Compound & Space group & Functional & Remark & Calculated E$_{gap}$ [eV] & expt. \\
\hline
Ca$_2$ZrO$_4$ & Pbca, no. 61 & DD-r2SCANH with spin-orbit coupling & - & 6.80 & - \\
hafnium(IV) selenide & P$\bar{3}$m1, no. 164 & DD-RSH-CAM with spin-orbit coupling & - & 0.67 & band gap = 1.13 eV \\
CdAl2Se4 & Fd-3m & DD-r2SCANH with spin-orbit coupling & - & 2.82 & CdAl2Se4 (I-4): band gap = 3.08 eV (13 K, optical energy gap) \\
SrGaSiH & P3m1 & an optimally tuned hybrid with spin-orbit coupling & - & 0.82 & - \\
Ba3SnO5 & I4/mcm & HSE & - & 2.97 & - \\
TlNdTe$_4$ & P4/nbm, no. 125 & HSE & 4f levels left out & 0.58 & - \\
CuScSe$_2$ & C2/m, no. 12 & HSE & - & 1.47 & - \\
Rh$_7$VSe$_{36}$Cl$_{24}$ & P1, no. 1 & HSE & - & 2.40 & - \\